Simulation summary

## FeRhPdNi (Pmmm)
GGA-PBE results
magnetic moment: 1.24 μB per atom

## PtCoPd₆ (R3̄m)
WC results
magnetic moment: 0.38 μB per atom

## FeCoNi₂ (Pmma), +1.6% isotropic strain within the (001) plane
GGA-PBE results
magnetic moment: 1.38 μB per atom

## TiFe₂Pd (P4mm)
GGA-PBEsol results
magnetic moment: 1.09 μB per atom

## Heusler TmAu2In (Fm-3m)
PW91 results
magnetic moment: 0.33 μB per atom

## Re₂SeTe₃ (P3m1)
LDA results
magnetic moment: 0.00 μB per atom

## MoPI (P6̄m2)
rev-vdW-DF2 results
magnetic moment: 0.34 μB per atom

## WVSe2Te2 (P3m1), on the lattice of WMoSe2Te2
LDA results
magnetic moment: 0.11 μB per atom

## Fe₃CoNi₃ (Imm2)
r²SCAN results
magnetic moment: 1.73 μB per atom

## bcc iron (Im3̄m)
GGA-PBEsol results
magnetic moment: 2.12 μB per atom
experiment: saturation moment per atom 2.22 μB (ground state)

## Sr₂IrNiO₆ (I4/m), pressure: 4 GPa
GGA-PBE results
magnetic moment: 0.49 μB per atom

## VSnS₄ (C2/m)
PBE+D3(BJ) results
magnetic moment: 0.12 μB per atom

## Ca2InCoO5 (Cc)
PBE+U results
magnetic moment: 0.00 μB per atom

## tetragonal La4310, uniaxial strain ∥ [001]: +0.5%
GGA-PBEsol results
remark: doubtful
magnetic moment: 0.02 μB per atom

## AlCoPtNi (Pmmm)
GGA-PBE results
magnetic moment: 0.43 μB per atom

## L12 Ni₃Fe (Pm3̄m), +3% isotropic strain within the (001) plane
LDA results
magnetic moment: 1.15 μB per atom
experiment: unstrained Ni3Fe (Pm-3m): saturation moment per atom 1.183 μB (magnetic induction)

## NiNbO₂F₂ (C2/c)
r²SCAN results
magnetic moment: 0.17 μB per atom

## MnS (manganese sulfide) (I4̄m2), +2% isotropic strain within the (001) plane
GGA-PBEsol results
magnetic moment: 0.00 μB per atom

## WTiV₂O₈ (P2/m), uniaxial strain ∥ [001]: +1.5%
GGA-PBE results
magnetic moment: 0.28 μB per atom

## rutile-type cobalt(II) fluoride, -1.2% isotropic strain within the (001) plane
GGA-PBE results
magnetic moment: 0.00 μB per atom

## Fe3Co2Mn (P4/mmm)
GGA-PBE results
magnetic moment: 2.05 μB per atom

## CoPd₂Ni (P2/m)
GGA-PBE results
magnetic moment: 0.81 μB per atom

## ZrTiCu2 (P4mm)
GGA-PBE results
magnetic moment: 0.30 μB per atom

## Hf₄CrN₅ (I4/m), -3% isotropic strain within the (001) plane
GGA-PBEsol results
remark: doubtful
magnetic moment: 0.18 μB per atom

## Ta₃Ti₃C₄ (P3m1)
r²SCAN results
magnetic moment: 0.20 μB per atom

## FeCl₃ (ferric chloride), two-dimensional structure
LDA+U results
magnetic moment: 0.00 μB per atom

## WReTe₄ (P6̄m2)
rSCAN results
magnetic moment: 0.16 μB per atom

## V7WCN5 (Amm2), on the lattice of Nb7WCN5
GGA-PBE results
magnetic moment: 0.02 μB per atom

## MoVS2Se2 (P-6m2), +0.75% biaxial strain in the (0001) plane
LDA results
magnetic moment: 0.09 μB per atom

## FePt₂Ni₉ (P4/mmm), +3% biaxial strain in (110), no Poisson relaxation
GGA-PBE results
magnetic moment: 0.79 μB per atom

## B2 CoGa (Pm-3m)
r²SCAN results
magnetic moment: 0.19 μB per atom

## Co4SnP (P-6m2)
RPBE results
magnetic moment: 0.29 μB per atom